First-principles data

formula  symmetry  case  theory  remark  computed band gap [eV]  experiment
ordered Ga0.5Al0.5As0.5Sb0.5  #25  -  HSE06@PBE  doubtful: the step to a band edge, which was taken from another method's bands, may not hold here  0.7  -
monoclinic Sr2ZnWO6  -  +2% isotropic strain within the (001) plane  HSE06@PBE  doubtful: the step to a band edge, which was taken from another method's bands, may not hold here  4.9  -
InGa2N3  #193  -  r2SCAN+rVV10  -  1.0  -
LiO4Cl  Cmcm  -  PBEsol  -  6.0  -
Ge2CO6  #21  2.5 GPa  PBE  -  3.4  -
wurtzite GaN  -  +1.5% isotropic strain within the (11-20) plane  HSE06@PBE  -  2.7  unstrained GaN (wurtzite, P63mc): band gap = 3.4 eV (optical)
B19 Mg0.5Cd0.5  -  -  PBE  -  0.0  -
MgCu2TiO4  #12  -  LDA  -  0.8  -
TiGe  #216  keeping the SnGe lattice  HSE06  -  0.9  -
elpasolite Cs2LiLuCl6  -  -  HSE06@PBE  -  6.9  -
In2Ge2O7  Fd-3m  at 1.5 GPa  PBE0@PBE  -  3.8  In2Ge2O7 (C2/m) at ambient pressure: band gap = 4.43 eV
Al2CS  #160  biaxially strained by -3.6% in the (0001) plane, cell otherwise fixed  r2SCAN+D3(BJ)  -  1.0  -
NaCl-type BaSe  -  +1.5% isotropic strain within the (001) plane  r2SCAN+D3(BJ)  -  2.3  unstrained BaSe (Fm-3m): band gap = 3.6 eV
Ge3Si3N8  R3  -1.2% uniaxial strain along [0001]  HSE06@PBE  -  4.6  -
Al7P2As5  #160  +1% isotropic strain within the (0001) plane  PBE  -  1.5  -
LaSb3O8  #8  keeping the LaBi3O8 lattice  TPSS  -  1.3  -
RbW2O6  #227  -1.6% isotropic strain within the (001) plane  LDA  -  0.0  -
AsNbO4  Cmmm  -  PBEsol  -  0.3  -
YAlPAs  #160  keeping the InAlPAs lattice  r2SCAN  -  1.5  -
ordered Ga0.5Al0.5Sb  #160  -  PBE+D3  -  0.3  -
cubic BAs  #216  -  GW (G0W0 from PBEsol)  -  1.8  band gap = 1.83 eV (zincblende, single crystal, UV-Vis transmission)
ordered Hf0.5Zr0.5Si0.5Ge0.5O4  #119  uniaxially strained by -3% along [110]  HSE06@PBE  -  6.6  -
Al2PAs  P3m1  -  GW (G0W0 from PBE)  -  2.4  -
CdZnW2O8  P2  +1% uniaxial strain along [010]  HSE06@PBE  -  4.7  -
SnSSe  -  sheet  HSE06  -  0.8  -
TiAl3O6  #146  +2.25% isotropic strain within the (0001) plane  PBEsol  -  0.0  -
HfSi  #65  -  LAK  -  0.0  -
ordered WS1.5Se0.5  -  ultrathin sheet, uniaxial strain of +3% parallel to the shortest primitive vector  HSE06@PBE  -  2.3  -
Ga2AlP3  #186  -  HSE06@PBE  -  2.2  -
MnCoPdNi  #25  -3% isotropic strain within the (001) plane  PBE  -  0.0  -
WS2  -  ultrathin sheet  HSE06  -  2.3  -
FePt4Co3  #115  biaxially strained by +1.5% in the (001) plane, cell otherwise fixed  PBEsol  -  0.0  -